Computed values

We ran DFT (r2SCAN) on ThPSe (P4/nmm) (remark: doubtful: the cells may differ in a second way, such as a distortion that only some of them made, so their differences needn't come from the stated change) and found that its density of states within about 0.4 eV of the Fermi level is 0.256 states/eV per atom.
We ran DFT (PBE) on Ni2Pd2Co2FeMn (Pmmm) (2:2 superlattice) and found that its density of states within about 0.4 eV of the Fermi level is 0.954 states/eV per atom, its spin polarisation near the Fermi level is -24.95 % and its largest spin moment on one atom is 3.132 μB.
We ran DFT (PBE) on titanium molybdenum germanide (TiMoGe2) (P-6m2) and found that its density of states within about 0.4 eV of the Fermi level is 0.651 states/eV per atom.
When cobalt copper phosphide (CoCuP4) (P-1) is calculated with WC, the density of states within about 0.4 eV of the Fermi level is 0.221 states/eV per atom.
We ran PW91 on epsilon-Ti2N (P42/mnm) and found that its density of states within about 0.4 eV of the Fermi level is 0.528 states/eV per atom.
We ran DFT (PBEsol) on niobium aluminum gallium carbide (Nb4AlGaC2) (P-6m2) (1:1 superlattice) and found that its density of states within about 0.4 eV of the Fermi level is 0.401 states/eV per atom.
We ran DFT (r2SCAN) on PdAuSn4Bi4 intermetallic (C2) (1:1 superlattice) and found that its density of states within about 0.4 eV of the Fermi level is 0.454 states/eV per atom.
We ran DFT (PBEsol) on MoWN2 (P3m1) (4 + 4 superlattice) and found that its density of states within about 0.4 eV of the Fermi level is 0.368 states/eV per atom.
We ran DFT (PBE) on Mo3Ir (Pm-3n) and found that its density of states within about 0.4 eV of the Fermi level is 1.138 states/eV per atom.
When CoNiAg2Cu4 intermetallic (P4/mmm) (1:1 superlattice) is calculated with RPBE (remark: not the ground state), the density of states within about 0.4 eV of the Fermi level is 0.779 states/eV per atom, the spin polarisation near the Fermi level is -53.89 % and the largest spin moment on one atom is 1.568 μB.
When PdPtCd4Zn2 intermetallic (Pmm2) (1:1 superlattice) is calculated with DFT (r2SCAN), the density of states within about 0.4 eV of the Fermi level is 0.312 states/eV per atom.
We ran DFT (r2SCAN) on Al4NiRhRuCu (Pm) (2:2 superlattice) and found that its density of states within about 0.4 eV of the Fermi level is 0.327 states/eV per atom.
When Zr3CN (R-3) is calculated with MS2, the density of states within about 0.4 eV of the Fermi level is 0.586 states/eV per atom.
We ran DFT (r2SCAN) on Ag2CoSn intermetallic (Pm) and found that its density of states within about 0.4 eV of the Fermi level is 0.445 states/eV per atom, its spin polarisation near the Fermi level is -40.08 % and its largest spin moment on one atom is 1.717 μB.
We ran DFT (PBEsol) on Pd2GeSi (Pmn21) and found that its density of states within about 0.4 eV of the Fermi level is 0.283 states/eV per atom.
In the lab, Pt (Fm-3m) shows a plasma energy of 5.15 eV (Drude fit by eye to infrared optical constants). We ran LDA (VWN) on face-centered cubic platinum and found that its density of states within about 0.4 eV of the Fermi level is 1.490 states/eV per atom, its Drude plasma energy (mean over directions) is 8.904 eV and its resistivity times mean free path, ρλ (mean over directions) is 3.438 10⁻¹⁶ Ω m².